Computed values

Formula & Space group & Method & Average volume per atom [Å3/atom] & measured \\
\hline
type-I clathrate Sn & - & r2SCAN meta-GGA & 39.8 & Sn (I41/amd): volume 27.05 Å³/atom (diffraction) \\
triclinic PuCd$_2$HgO$_6$ & P1, triclinic & r2SCAN+U & 14.9 & - \\
La4PdCu & P4/mcc & r2SCAN meta-GGA & 29.1 & - \\
tetragonal MnPb$_2$Cl$_6$ & P4$_2$/mnm, tetragonal & r2SCAN+U+rVV10 & 29.1 & - \\
hexagonal SnAl$_3$RuNi$_4$La$_6$ & P$\bar{6}$m2, hexagonal & r2SCAN meta-GGA & 22.7 & - \\
monoclinic C$_4$H$_6$I$_2$S$_3$ & P2$_1$/c, monoclinic & r2SCAN+rVV10 & 16.1 & - \\
rhombohedral HfSrO$_3$ & R$\bar{3}$, rhombohedral & r2SCAN meta-GGA & 14.8 & - \\
ScPt9In2 & P4/mmm & r2SCAN meta-GGA & 16.0 & - \\
monoclinic Y$_2$CeCaN$_4$ & P2/m, monoclinic & r2SCAN meta-GGA & 15.1 & - \\
tetragonal Al$_3$Ni$_{12}$Sb & P4/mmm, tetragonal & r2SCAN meta-GGA & 11.4 & - \\
monoclinic Al$_3$Y$_2$Si$_2$ & C2/m, monoclinic & r2SCAN meta-GGA & 19.0 & volume 19.11 Å³/atom (293 K, diffraction) \\
orthorhombic CdAg$_2$F$_4$ & Cmmm, orthorhombic & r2SCAN meta-GGA & 17.1 & - \\
trigonal ordered ZrSb$_{0.5}$As$_{0.25}$P$_{0.25}$ & P$\bar{3}$m1, trigonal & r2SCAN meta-GGA & 21.9 & - \\
monoclinic Mn$_2$Na$_2$Br$_7$ & C2/m, monoclinic & r2SCAN+U+rVV10 & 31.9 & - \\
orthorhombic Zn$_3$NiSr & Cmcm, orthorhombic & r2SCAN meta-GGA & 18.2 & - \\
monoclinic GaCa$_5$Cl$_5$ & C2/m, monoclinic & r2SCAN+rVV10 & 27.7 & - \\